DFT (r2SCAN) predicts that VMnP2 (space group Pmn2_1, #31) has an atomic volume of 13.9 Å³/atom.

hybrid DFT (HSE06) gives Ca4P2Te (space group R-3m, #166) an atomic volume of 28.5 Å³/atom.

r²SCANh gives rock-salt lanthanum mononitride an atomic volume of 18.6 Å³/atom. Experiment gives LaN (Fm-3m) a volume of 18.50 Å³/atom (diffraction).

DFT (r2SCAN) gives LuRu3B (space group Pm-3m, #221) an atomic volume of 14.3 Å³/atom.

DFT (r2SCAN) gives BaInSn (space group P6_3/mmc, #194) an atomic volume of 35.0 Å³/atom.

DFT (r2SCAN) gives Th2ReOs3 (space group Cmcm, #63) an atomic volume of 19.2 Å³/atom.

DFT (r2SCAN) gives SrNi2Pt3 (space group P6/mmm, #191) an atomic volume of 16.9 Å³/atom.

DFT (r2SCAN) gives LiNbO3-type zinc tin trioxide an atomic volume of 11.2 Å³/atom.

hybrid DFT (HSE06) gives TlBa2NbO6 (space group R-3, #148) an atomic volume of 14.8 Å³/atom.

DFT (PBE) predicts that TaPd6Tl (space group P-6m2, #187) has an atomic volume of 16.2 Å³/atom.

DFT (PBE) gives W (wolfram) (space group Pm-3n, #223) (treated as non-magnetic) an atomic volume of 16.4 Å³/atom. In experiments on W (Pm-3n), the volume is 16.42 Å³/atom (diffraction).

hybrid DFT (HSE06) predicts that NiMn2O4 (space group P4122) has an atomic volume of 10.5 Å³/atom. Measurements on NiMn2O4 (Fd-3m) find a volume of 10.77 Å³/atom (diffraction).